[WC] InGaPSb (P3m1), -0.8% biaxial strain in the (0001) plane: average DOS within approximately ±0.2 eV of the Fermi level = 0.186 states/eV per atom, average vF = 3.508 10⁵ m/s
[MS2] gallium monoselenide, 2D sheet: reciprocal of the direction-averaged inverse hole effective mass = 3.211 m_e
[GGA-PBEsol] Ga₂AlN₃ (P3m1): shear modulus (VRH average) = 110.2 GPa, E_Hill = 277.8 GPa, stiffness matrix element C11 = 375.6 GPa, stiffness matrix element C12 = 118.3 GPa, stiffness matrix element C13 = 85.00 GPa
[WC] C16 Zr2Ni (I4/mcm), +1.6% biaxial strain in the (001) plane, other dimensions held: average DOS within approximately ±0.2 eV of the Fermi level = 1.173 states/eV per atom
[GGA-PBE] ordered In₀.₅Al₀.₅P₀.₅As₀.₅ (Pmm2): polycrystalline shear wave velocity = 2.902 km/s, ΘD (elastic) = 329.8 K
[GGA-PBEsol] 15R-zinc(II) sulfide (R3m): reciprocal of the direction-averaged inverse hole effective mass = 0.388 m_e [expt.: ZnS (phase not stated): hole mass = 0.58 m_e (300 K, zincblende and wurtzite not distinguished)]
[GGA-PBEsol] manganese monosulfide (Cmc2₁), +1% axial strain in the [001] direction: magnetic moment per atom = 0.0 Bohr magnetons per atom
[GGA-PBE] HfTiNb2N4 (P2/m): average DOS within approximately ±0.2 eV of the Fermi level = 0.402 states/eV per atom
[GW (G0W0 from PBE)] layered LiCoO2 (R-3m), +1% uniaxial strain along [0001]: theoretical energy gap = 1.9 eV
[GGA-PBE] LiNiGa₄ (I4/mcm): magnetic moment per atom = 0.0 Bohr magnetons per atom
[GGA-PBEsol] Au2AlSn (P-6m2), -1.5% uniaxial strain along [0001]: lowest zone-center optical phonon frequency (negative if imaginary) = 45.53 cm^-1
[r²SCAN+rVV10] ordered TiNCl₀.₇₅Br₀.₂₅, 2D sheet (remark: doubtful): EA = 5.9 eV
[GFN1-xTB (tight binding)] Co₃Ni₂Si₁₀ (C2/m), +1% axial strain in the [001] direction: atomic volume = 14 Å3/atom
[revPBE+D4+SOC] ordered In₀.₅Al₀.₅Sb₀.₅As₁.₅ (Imm2): atomic volume = 28 Å3/atom
[GGA-PBEsol] VAlO₃ (R32): lattice parameter a = 4.919 Å, unit-cell edge length c = 13.20 Å, density ρ = 4.538 g/cc, mean nearest-neighbour (NN) spacing = 1.915 Å, shortest V–neighbor distance in the first coordination shell = 1.956 Å, first-shell V bond distance (max.) = 2.057 Å
[LDA] ordered MoSSe₀.₅Te₀.₅ (P3m1), +1.2% isotropic strain within the (0001) plane: strain energy Es = 4.022 meV atom⁻¹, average in-plane normal stress (+ tensile, − compressive) = 2.821 GPa
[GGA-PBE] CaFeGa₉ (P6₃/mmc): enthalpy of formation = -0.2 eV/atom
[GGA-PBE] platinum ditelluride (P-3m1), -1% isotropic strain within the (10-10) plane: atomic volume = 26 Å3/atom [expt.: unstrained PtTe2 (P-3m1): volume = 24.43 Å³/atom (diffraction)]
[LDA] MgZn₅O₆ (Cm) (remark: doubtful: it includes the strain energy of another functional's geometry): enthalpy of formation = -1.9 eV/atom
[MACE-MPA-0 (machine-learned potential)] Ni₂CuInSb (P3m1): lowest zone-center optical phonon frequency (negative if imaginary) = 76.67 cm^-1
[GGA-PBE] ordered Mg₀.₅Cd₀.₅Se₀.₇₅Te₀.₂₅ (P3m1), +2.4% isotropic strain within the (0001) plane (remark: without LO-TO splitting): highest phonon wavenumber at q = 0 (without LO–TO splitting) = 288 cm^-1
[GGA-PBE] LaYAl2O6 (P4/mmm), +1.5% shear strain between [110] and [001]: strain energy Es = 1.087 meV atom⁻¹, τ = 2.169 GPa
[GGA-PBEsol] lanthanum yttriate (P-3m1), +0.5% isotropic strain within the (10-10) plane (remark: without LO-TO splitting): highest phonon wavenumber at q = 0 (without LO–TO splitting) = 541 cm^-1
[rVV10] gallium monophosphide (I4mm), at a pressure of 1.5 GPa: total DOS at the Fermi energy = 0.398 states/eV per atom, average vF = 7.817 10⁵ m/s